DFT results

r2SCAN gives Ta2MoWN2 (space group P4mm) (1 + 1 superlattice) a volume of 12 Å³ per atom.

MACE-MPA-0 (machine-learned potential) predicts that Cs₃RbSb₄Sn₄ (space group Cm) has a formation energy of -0.3 eV per atom.

PBEsol predicts that HfInNZr (space group P2/c) (2 + 2 superlattice) has a density of states within about 0.4 eV of the Fermi level of 0.391 states/eV per atom.

LAK gives Hg4SrBiAs (space group R3m) (1 + 1 superlattice) a density of states within about 0.4 eV of the Fermi level of 0.328 states/eV per atom.

HSE06 gives FeGe₂La₂Ru (space group P4̄m2) (1 + 1 superlattice) a transverse speed of sound in a polycrystal of 2.250 km/s and an elastic Debye temperature of 268.0 K.

LAK gives LaAg2Al2 (space group I4/mmm) a density of states within about 0.4 eV of the Fermi level of 0.562 states/eV per atom.

r2SCAN gives CoMn₃ (space group Pmmn) a volume of 10 Å³ per atom.

PET-OMAD-S (machine-learned potential) gives CrB-type YSi (space group Cmcm) a volume of 21 Å³ per atom.

r²SCAN+D3(BJ) predicts that a sheet of Ni3GeTe2 (two layers, parallel, Te over Ge) has a work function of 4.4 eV.

PET-MAD-S 1.6+D3(BJ) (machine-learned potential) predicts that AlAsHRb (space group R3m) has a volume of 23 Å³ per atom.

optB88-vdW predicts that GeS₄Si (space group I4̄) (1 + 1 superlattice) (remark: doubtful: it relaxed to a cell whose proportions differ from the given one's by over 8%) has a formation energy of -0.6 eV per atom.

r2SCAN predicts that Ni₂Si₂Ti (space group I4/mmm) has a lattice constant a of 3.596 Å, a lattice constant c of 9.861 Å, a density of 5.768 g/cm³, a mean distance to the nearest neighbour of 2.348 Å and a mean distance from Si to its 5 nearest neighbours of 2.243 Å.

MS-B86bl gives Sr2Au (space group Fm-3m) a density of states within about 0.4 eV of the Fermi level of 0.965 states/eV per atom.

PBEsol gives AgCd₁₀Cu (space group P4/mmm) (2 + 2 superlattice) a volume of 19 Å³ per atom.

r2SCAN gives Co4Rh (space group I4/m) a formation energy of 0.0 eV per atom.

PET-OMat-S (machine-learned potential) predicts that AgCu₂Pt (space group P2/m) (1 + 1 superlattice) has a formation energy of 0.0 eV per atom.

TM gives Se₄WZr (space group R3m) (1 + 1 superlattice) a density of states within about 0.4 eV of the Fermi level of 0.276 states/eV per atom.

r2SCAN gives Na₂S₂Sr (space group P3̄m1) (remark: doubtful) a hole mass (harmonic mean over directions) of 0.951 m_e.

PBEsol gives Al₃Hf₂Os (space group P6₃/mmc) a density of states within about 0.4 eV of the Fermi level of 0.640 states/eV per atom.

PBEsol predicts that BiHfSb (space group Pma2) (2 + 2 superlattice) (remark: doubtful) has a density of states within about 0.4 eV of the Fermi level of 0.359 states/eV per atom.

r2SCAN gives AuPt₂Zn (space group P4/mmm) a density of 17.65 g/cm³, a mean distance to the nearest neighbour of 2.778 Å, a lattice constant a of 3.979 Å, a lattice constant c of 3.879 Å and a mean distance from Pt to its 12 nearest neighbours of 2.790 Å.

In the lab, Mn (I-43m) shows a volume of 12.21 Å³/atom (298 K, diffraction). PBEsol predicts that Mn (space group Im3̄m) has a volume of 10 Å³ per atom.

r2SCAN gives Au₂ScTi (space group P2/m) (2 + 2 superlattice) a volume of 18 Å³ per atom.

PET-MAD-S 1.6 (machine-learned potential) predicts that In₂IrSn₂ (space group Aea2) (1 + 1 superlattice) has a bulk modulus of 78 GPa.

PET-MAD-S 1.6 (machine-learned potential) predicts that In₂SSe₂Te (space group C2/m) (2 + 2 superlattice) has a shear modulus (Hill average) of 16.40 GPa, a Young's modulus (Hill average) of 41.97 GPa, a Poisson's ratio (Hill average) of 0.280, a longitudinal speed of sound in a polycrystal of 3.084 km/s, a transverse speed of sound in a polycrystal of 1.705 km/s and an elastic Debye temperature of 188.9 K.

r2SCAN predicts that FeMn₂Mo₂ (space group P4/n) (2 + 2 superlattice) has a calculated band gap of 0.0 eV.

r²SCAN+SOC predicts that AlCu₂Sc₄Zn (space group R3̄m) has a density of states within about 0.4 eV of the Fermi level of 0.736 states/eV per atom.

r2SCAN predicts that NiIrGe2 (space group P21/c) (2 + 2 superlattice) has a reflectance at 589 nm of 50.17 %, a refractive index at 589 nm of 3.834, an extinction coefficient at 589 nm of 2.722, a refractive index at 193 nm of 1.844 and an extinction coefficient at 193 nm of 2.548.

PET-MAD-S 1.6 (machine-learned potential) gives PbTiS3 (space group Pm-3m) a formation energy of -1.0 eV per atom.

r2SCAN predicts that PdAu (space group P-3m1) (3 + 3 superlattice) has a density of states within about 0.4 eV of the Fermi level of 0.740 states/eV per atom.

r2SCAN gives Co₂Ni (space group Pnma) a density of states within about 0.4 eV of the Fermi level of 0.869 states/eV per atom, a spin polarisation near the Fermi level of -71.62 % and a largest spin moment on one atom of 1.907 μB.

r2SCAN gives Cu₅Ni₅Ti₂ (space group Pmmm) (1 + 1 superlattice) a density of states within about 0.4 eV of the Fermi level of 0.534 states/eV per atom.